We ran HSE06@PBE on Zn2GaAl3O8 in Cm, no. 8 and found that its computed Eg is 4.07 eV.

We ran DFT-HSE06 on As2SeTe2 in C2/m, no. 12 (remark: doubtful: the step to a band edge, which was taken from another method's bands, may not hold here) and found that its computed Eg is 0.00 eV. Experimentally, As2SeTe2 (amorphous) has an optical gap of 1.2 eV (absorption gap extrapolated to 0 K).

When aluminium antimonide (AlSb) in F-43m, no. 216 is calculated with DFT-HSE06, the computed Eg is 1.78 eV. Measurements on it find a band gap of 1.63 eV (300 K).

When Sc2TaVO8 in I-4, no. 82 ((001) in-plane biaxial strain of -3%) is calculated with B3LYP, the computed Eg is 4.33 eV.

We ran HSE06@PBE on tetragonal barium dioxide ((110) in-plane biaxial strain of -2%) and found that its computed Eg is 3.91 eV.

We ran SCAN on a 2D slab of ScGe2SbS5 (under an in-plane biaxial strain of +1.5%) and found that its computed Eg is 0.97 eV.

We ran DFT-r2SCAN on α-rhombohedral elemental boron (ε = +1.5% along [1-100], all other strain components zero) and found that its computed Eg is 1.64 eV. Experiment gives unstrained B (β-rhombohedral, R-3m) a band gap of 1.45 eV (indirect interband, 10B enriched, extrapolated to 0 K).

We ran HSE06@PBE on RbKS3 in Cmc21, no. 36 (ε = +3% along [001], all other strain components zero) and found that its computed Eg is 2.38 eV.

When magnesium tin nitride (MgSnN2) in R3m, no. 160 ((11-20) in-plane biaxial strain of +1%) is calculated with DFT-PBEsol, the computed Eg is 0.00 eV. As measured, unstrained MgSnN2 (alloy, Fm-3m) has a band gap of 2.3 eV.

When TaTi2VO8 in Pmmm, no. 47 is calculated with DFT-r2SCAN, the computed Eg is 0.00 eV.

When YIn2AlN4 in I4/mmm (at 4 GPa) is calculated with HSE03, the computed Eg is 1.03 eV.

We ran DFT-PBEsol on TiSi in Cmmm (-1% uniaxial strain along [010]) and found that its computed Eg is 0.00 eV. In the lab, unstrained TiSi (Pnma) shows a band gap of 0 eV (metallic, no gap).

We ran GW (G0W0@PBE) on t-zirconium(IV) oxide ((001) in-plane biaxial strain of +1%) and found that its computed Eg is 5.25 eV. When unstrained ZrO2 (tetragonal, P42/nmc) is measured, the band gap is 5.8 eV.

We ran DFT-PBE on Mg3SeTe2 in P3m1, no. 156 (+1% biaxial strain parallel to (0001), zero out-of-plane strain) and found that its computed Eg is 1.89 eV.

When TiSi2O6 in C222 is calculated with HSEsol, the computed Eg is 5.93 eV.

We ran HSE06@PBE on SnGeO4 in P21/c, no. 14 ((001) in-plane biaxial strain of +0.8%) and found that its computed Eg is 2.33 eV.

We ran HSE06@PBE on In3GaSe3S in P3m1, no. 156 ((0001) in-plane biaxial strain of +0.75%) and found that its computed Eg is 0.95 eV.

We ran HSE06@PBE on GaAlN2 in P3m1, no. 156 (P3m1 ordering, 38% unlike pairs) and found that its computed Eg is 4.06 eV.

When w-boron nitride is calculated with HSE06@PBE, the computed Eg is 6.59 eV. In the lab, BN (hexagonal, P63/mmc) shows a band gap of 6.4 eV (approximate).

We ran B3LYP+D3(BJ)-ATM on In2PAs in R3m and found that its computed Eg is 1.17 eV.

We ran DFT-PBE on Sc2TiBiO6 in R3 and found that its computed Eg is 0.17 eV.

When cubic CaVO3 is calculated with DFT-HSE06, the computed Eg is 0.00 eV.

When ScAlN2 in P4/mmm, no. 123 is calculated with DFT-PBE, the computed Eg is 0.76 eV.

We ran DFT-HSE06 on rutile FeF2 in P42/mnm (+1% biaxial strain in the (001) plane) and found that its computed Eg is 3.70 eV.